First-principles data

According to PET-MAD-S 1.6 (machine-learned potential), NbRh2Al in Fm-3m (remark: without LO-TO splitting) has a maximum zone-center phonon frequency (no LO-TO splitting) of 267 cm^-1.
At the DFT-PBEsol level, HgZn3Se4 in R3m, no. 160 (remark: without LO-TO splitting) shows a maximum zone-center phonon frequency (no LO-TO splitting) of 231 cm^-1.
At the DFT-r2SCAN level, Li3NbS3Te in R3m (-1% biaxial strain in the (0001) plane) (remark: without LO-TO splitting) shows a maximum zone-center phonon frequency (no LO-TO splitting) of 478 cm^-1.
According to PET-MAD-S 1.6 (machine-learned potential), MgCdSi2P4 in I-4, no. 82 (-2.4% biaxial strain in the (001) plane) (remark: without LO-TO splitting) has a maximum zone-center phonon frequency (no LO-TO splitting) of 479 cm^-1.
According to PET-MAD-S 1.6 (machine-learned potential), FrRb3Br4 in Cmmm (remark: without LO-TO splitting) has a maximum zone-center phonon frequency (no LO-TO splitting) of 89 cm^-1.
At the DFT-r2SCAN level, InGa2AlAs4 in Pmm2, no. 25 (+2.4% biaxial strain in the (100) plane) (remark: without LO-TO splitting) shows a maximum zone-center phonon frequency (no LO-TO splitting) of 361 cm^-1.
Experimentally, unstrained NiWO4 (monoclinic wolframite, P2/c) has a highest zone-centre phonon of 892 cm⁻¹ (single crystal, 300 K, polarized Raman scattering). At the DFT-r2SCAN level, NiWO4 (nickel tungstate) in P2/c, no. 13 (+1.5% biaxial strain in the (010) plane) (remark: not the ground state; without LO-TO splitting) shows a maximum zone-center phonon frequency (no LO-TO splitting) of 864 cm^-1.
According to rVV10, SbBr3 (antimony tribromide) in P-1, no. 2 (at 2 GPa) (remark: without LO-TO splitting) has a maximum zone-center phonon frequency (no LO-TO splitting) of 191 cm^-1.
According to DFT-PBEsol, YVB4 in P6/mmm, no. 191 (remark: without LO-TO splitting) has a maximum zone-center phonon frequency (no LO-TO splitting) of 798 cm^-1.
When HfO2 (monoclinic, P21/c) at ambient pressure is measured, the highest zone-centre phonon is 774 cm⁻¹ (highest Raman-active mode, Raman spectroscopy). At the optB88-vdW level, anatase hafnia in I41/amd, no. 141 (at 6 GPa) (remark: without LO-TO splitting) shows a maximum zone-center phonon frequency (no LO-TO splitting) of 680 cm^-1.
At the PET-OMat-S (machine-learned potential) level, TaPdZn2 in P4/mmm (remark: without LO-TO splitting) shows a maximum zone-center phonon frequency (no LO-TO splitting) of 203 cm^-1.
At the MACE-MPA-0+D3(BJ) (machine-learned potential) level, In2Ga3P3As2 in R3m, no. 160 (+1% biaxial strain in the (11-20) plane) (remark: without LO-TO splitting) shows a maximum zone-center phonon frequency (no LO-TO splitting) of 357 cm^-1.
At the vdW-DF2 level, Mg2NiAu in Fm-3m (remark: without LO-TO splitting) shows a maximum zone-center phonon frequency (no LO-TO splitting) of 293 cm^-1.
According to DFT-r2SCAN, BeAg2GeS4 in I-42m, no. 121 (remark: without LO-TO splitting) has a maximum zone-center phonon frequency (no LO-TO splitting) of 550 cm^-1.
According to MACE-MPA-0 (machine-learned potential), LiRu2Si in Fm-3m (remark: without LO-TO splitting) has a maximum zone-center phonon frequency (no LO-TO splitting) of 425 cm^-1.
At the DFT-PBEsol level, Li5HF4 in R-3m (+1% biaxial strain in the (0001) plane) (remark: without LO-TO splitting) shows a maximum zone-center phonon frequency (no LO-TO splitting) of 1071 cm^-1.